Computed values

crystal  space group  case  experiment  functional  result
triclinic Be$_2$Ga$_4$Sn$_2$SiO$_{14}$  No. 1  -  -  HSE06 hybrid DFT  volume 9.6 Å³/atom
trigonal strontium cadmium arsenide (SrCd$_2$As$_2$)  No. 164  temperature: 300  -  self-consistent phonons (a learned potential corrected by r²SCAN+rVV10, on DFT's structure as the potential relaxed it when warm)  minimum static SCPH frequency in the supercell at room temperature with a machine-learned potential corrected to r2SCAN 23 1/cm; static ω of the softest cell-doubling phonon (T = 300 K, SCPH, r²SCAN-corrected ML potential) 37 1/cm; static frequency of the lowest-lying zone-centre optic mode at room temperature by SCPH with an interatomic potential corrected to the r2SCAN level 61 1/cm; SCPH anharmonicity parameter σ at room temperature with an interatomic potential corrected to the r2SCAN+rVV10 level 0.25; SCPH volume V at room temperature with an interatomic potential corrected to the r2SCAN level 25.76 Å³/atom; F$_{vib}$(300 K, SCPH, r2SCAN-corrected MLIP) -48.5 meV atom⁻¹
BeO  Fm-3m  -  BeO (bromellite, P63mc): formation enthalpy = -145.7 kcal/mol  r²SCAN+U  ΔH$_f$ -2.55 eV per atom
rhombohedral ditantalum carbide  No. 166  -  -  Meep, on r²SCAN+D4  WGP extinction ratio at 248 nm 38.7 dB; wire-grid polarizer transmittance at 248 nm 42 %
orthorhombic Al$_{20}$Si$_4$P$_{15}$  No. 51  pH: 7  -  a Pourbaix diagram (r²SCAN, with tabulated energies of ions and oxides)  thermodynamic driving force for aqueous decomposition at pH 7 and a potential of 1.23 V 8.07 eV per atom; fraction of atoms, not counting oxygen and hydrogen, that pass into solution or the gas phase at pH 7 and a potential of 1.23 V 23 %; volume of oxygen-bearing solid decomposition products relative to the original volume at 1.23 V and pH 7 1.5
hexagonal WB$_2$S$_4$  No. 194  -  -  HSE06 hybrid DFT  calculated band-gap energy 2.16 eV
tetragonal Ti-Ni-Be-Ga compound TiNi$_6$Be$_2$Ga$_3$  No. 99  -  -  r2SCAN meta-GGA  mass per unit volume 7.82 g/cc; decomposition energy ΔE$_d$ (compound minus competing phases) 72 meV atom⁻¹; cohesive energy (E$_{coh}$) 4.46 eV per atom; DOS at the Fermi level 0.49 per eV per atom
trigonal bismuth telluride (Bi$_2$Te)  No. 164  -  -  r²SCAN+D4  bulk modulus B$_0$ 35 GPa
monoclinic Se$_{11}$S  No. 3  temperature: 600, bands: hse06, carriers: holes, doping: 19  -  r²SCAN's bands fitted to HSE06's (with spin-orbit coupling)  SOC-included HSE06 gap of the input bands 1.64 eV
cubic niobium rhodium germanide (NbRhGe)  No. 216  -  -  r²SCAN+rVV10, quasi-harmonic to first order  mean linear thermal expansion coefficient at room temperature from r2SCAN 5.9 ×10⁻⁶ K⁻¹; linear thermal expansivity α averaged from 300 K to 1000 K using the r2SCAN meta-GGA 6.3 ×10⁻⁶ K⁻¹; Grüneisen γ (300 K, r²SCAN) 1.55; r2SCAN thermal pressure coefficient at room temperature 3.42 MPa/K
tetragonal Y-Cu-Bi compound Y$_5$Cu$_2$Bi  No. 140  -  -  r2SCAN meta-GGA  Fermi velocity 2.10 10⁵ m/s
SnSe2  P42/nmc  -  SnSe2 (1T layered hexagonal (trigonal), P-3m1): band gap = 1.0 eV (optical absorption)  G0W0 with spin-orbit coupling  calculated band-gap energy 1.32 eV
orthorhombic cesium indium bromide (CsInBr$_4$)  No. 62  -  -  r²SCAN+rVV10  mass per unit volume 3.99 g/cc; cohesive energy (E$_{coh}$) 2.94 eV per atom
Mn2Fe2AsSe2  P21/m  -  -  r2SCAN meta-GGA  volume 17.5 Å³/atom
Ta2TeO8  P21/c  -  -  HSE06 hybrid DFT  ΔH$_f$ -2.15 eV per atom
triclinic Ba(IO$_3$)$_2$·H$_2$O  No. 2  -  volume = 14.71 Å³/atom (diffraction)  r2SCAN meta-GGA  volume 15.0 Å³/atom
stannite Ag2ZnSiSe4  I-42m  (102) surface  -  r2SCAN meta-GGA  surface energy per unit area 0.35 J/m2
ScPd2Ge  Fm-3m  -  -  DFT (PBEsol)  mass per unit volume 8.76 g/cc; decomposition energy ΔE$_d$ (compound minus competing phases) 71 meV atom⁻¹; DOS at the Fermi level 0.44 per eV per atom
monoclinic strontium tellurite  No. 15  -  -  HSE06 hybrid DFT  magnetization M 0.00 Bohr magnetons per atom
defect chalcopyrite CdAl$_2$Te$_4$  -  temperature: 300  -  Boltzmann equation in PET-MAD, on a structure that the potential relaxed and DFT didn't  κ$_C$/(κ$_P$ + κ$_C$) at room temperature (phonon BTE, ML potential) 1.00 %; four-phonon scattering rate normalized to the total rate for heat-carrying phonons at room temperature (BTE with MLP force constants) 9.0 %; phonon mean free path at 50% cumulative lattice thermal conductivity at room temperature (BTE, machine-learning potential) 92.6 nm; 300 K lattice thermal conductivity (LTC) along a from the Peierls–Boltzmann equation using a machine-learned potential 3.61 W/m-K; lattice thermal conductivity along the b axis at room temperature from the Boltzmann transport equation with a machine-learning potential 3.61 W/m-K; κ$_L$,c(300 K) from MLIP + phonon BTE 4.07 W/m-K
orthorhombic tin iridium oxide (SnIrO$_4$)  No. 65  -  -  HSE06 hybrid DFT  calculated band-gap energy 1.02 eV
trigonal Cs-Au-In compound CsAu$_3$In$_6$  No. 164  -  -  r2SCAN meta-GGA  mass per unit volume 8.36 g/cc; cohesive energy (E$_{coh}$) 2.84 eV per atom; DOS at the Fermi level 0.282 per eV per atom
orthorhombic Ba-Au-Sn compound Ba$_4$Au$_2$Sn$_{21}$  No. 42  -  -  r2SCAN meta-GGA  mass per unit volume 6.38 g/cc; cohesive energy (E$_{coh}$) 3.40 eV per atom; DOS at the Fermi level 0.354 per eV per atom
orthorhombic tungsten nickel boride (WNiB)  No. 62  -  -  r2SCAN meta-GGA  bulk modulus B$_0$ 336 GPa
trigonal As$_2$Te  No. 164  -  -  G₀W₀@r²SCAN  inelastic lifetime τ of 2 eV electrons in the G0W0 approximation 9.7 fs; λ$_{IMFP}$ of electrons at an energy of 2 eV (G0W0) 12.0 nm; λ$_{IMFP}$ of electrons at an energy of 5 eV (G0W0) 2.2 nm; G0W0 hole lifetime at 2 eV 7.5 fs; G0W0 hole inelastic mean free path at 2 eV 9.8 nm
cubic strontium aluminum tungsten oxide (Sr$_2$AlWO$_6$)  No. 225  -  -  r²SCAN+rVV10  magnetization M 0.10 Bohr magnetons per atom
orthorhombic AlB$_2$N$_3$  No. 44  -  -  HSE06 hybrid DFT  volume 7.2 Å³/atom
Ni5O4(O2)  R-3m  -  -  r2SCAN meta-GGA  shear elastic modulus 91 GPa; E 239 GPa
orthorhombic La-Ni compound La$_3$Ni  No. 62  -  -  DFT (PBEsol)  magnetization M 0.00 Bohr magnetons per atom
orthorhombic CdSbAs  No. 33  (100) face  -  r2SCAN meta-GGA  surface energy per unit area 0.32 J/m2
LiNi6RhH10  Cmmm  -  -  r2SCAN meta-GGA  mass per unit volume 6.41 g/cc; decomposition energy ΔE$_d$ (compound minus competing phases) 81 meV atom⁻¹; cohesive energy (E$_{coh}$) 3.27 eV per atom; DOS at the Fermi level 0.33 per eV per atom
Li3Al2(AsO4)3  Ia-3d  -  -  HSE06 hybrid DFT  ΔH$_f$ -2.02 eV per atom